Calculations on Au3Cu in P63/mmc with PET-MAD-S 1.6 (machine-learned potential) yield a mean atomic volume of 16 Å³/atom. When Au3Cu (Pm-3m) is measured, the volume is 15.76 Å³/atom (diffraction).

With TM, we obtain for a substitutional arsenic impurity at the selenium site (5-fold site) in manganese(II) selenide (MnSe) in Amm2 (1-in-12 replacement) (remark: doubtful: the moment doesn't fit the electron count, so bands are partly filled on this k-mesh) a total spin magnetic moment of the cell of 0.878 μB and a maximum spin magnetic moment on a single atom of 4.125 μB.